At the DFT (PBEsol) level, Ni2Pd (P-3m1, no. 164) (remark: without LO-TO splitting) shows a highest-frequency Γ mode without LO–TO splitting of 273 cm^-1.

At the SevenNet-l3i5 (machine-learned potential) level, Tl2VCS (P-6m2) (remark: without LO-TO splitting) shows a highest-frequency Γ mode without LO–TO splitting of 491 cm^-1.

At the PET-OMat-S (machine-learned potential) level, Fe3Mn (Cmmm, no. 65) (remark: without LO-TO splitting) shows a highest-frequency Γ mode without LO–TO splitting of 307 cm^-1.

According to DFT (PBEsol), Cu2GaBi (P-6m2) (remark: without LO-TO splitting) has a highest-frequency Γ mode without LO–TO splitting of 247 cm^-1.

According to DFT (PBE), TiSiO4 (titanium orthosilicate) (Cmmm, no. 65) (remark: without LO-TO splitting) has a highest-frequency Γ mode without LO–TO splitting of 827 cm^-1.

According to r2SCAN+D3(BJ), a freestanding sheet of beta-indium monoselenide (2L) (remark: without LO-TO splitting) has a highest-frequency Γ mode without LO–TO splitting of 229 cm^-1.

According to DFT (PBE), ordered Hg0.5Zn0.5Se (P6_3mc, no. 186) (remark: without LO-TO splitting) has a highest-frequency Γ mode without LO–TO splitting of 214 cm^-1.

At the DFT (PBEsol) level, Al4BSb5 (Imm2, no. 44) (remark: without LO-TO splitting) shows a highest-frequency Γ mode without LO–TO splitting of 532 cm^-1.

According to PET-OMAD-S (machine-learned potential), AgNaCl2 (P4/mmm, no. 123) (remark: without LO-TO splitting) has a highest-frequency Γ mode without LO–TO splitting of 216 cm^-1.

Experimentally, BP (zinc blende, F-43m) has a highest zone-centre phonon of 794 cm⁻¹ (300 K, Raman scattering). According to rev-vdW-DF2, BP (boron phosphide) (P6_3/mmc, no. 194) (remark: without LO-TO splitting) has a highest-frequency Γ mode without LO–TO splitting of 958 cm^-1.

At the PET-OMat-S (machine-learned potential) level, Fe2Mn (Fmmm, no. 69) (remark: without LO-TO splitting) shows a highest-frequency Γ mode without LO–TO splitting of 278 cm^-1.

At the DFT (PBEsol) level, ordered TiSi0.5Ge0.5 (P-6m2, no. 187) (remark: without LO-TO splitting) shows a highest-frequency Γ mode without LO–TO splitting of 410 cm^-1.